Crystal; Symmetry; Functional; Cell volume per atom [Å³ per atom]; expt.
luberoite (Pt5Se4); -; PBEsol; 18.4; volume = 18.35 Å³/atom (diffraction)
NbNi3; Pmmn; HSE06+D3; 11.4; volume = 12.32 Å³/atom (diffraction)
spinel zinc cobaltite; -; r2SCAN+D3; 9.3; -
C15 TmPt2; -; RPBE; 19.0; volume = 17.97 Å³/atom (diffraction)
Heusler Ni2TaAl; -; PBE; 13.4; -
CuSO4 (copper sulphate); No. 62; r2SCAN; 11.3; volume = 11.30 Å³/atom (diffraction)
Ag5IO6; R-3c; LDA; 12.8; volume = 13.63 Å³/atom (diffraction)
HoPt2; Fd-3m; revPBE+D3; 18.0; volume = 18.19 Å³/atom (diffraction)